How well do first-principles methods describe IrTe6Br3 (R-3c)?

### Lattice constant c
| source | value | notes |
|---|---|---|
| r²SCAN+rVV10 | 9.845 Å | calculated |
| expt. | 9.848 Å | X-ray cell quoted from ICSD 423673 |

### Lattice constant a
| source | value | notes |
|---|---|---|
| r²SCAN+rVV10 | 14.79 Å | calculated |
| expt. | 14.624 Å | X-ray cell quoted from ICSD 423673 |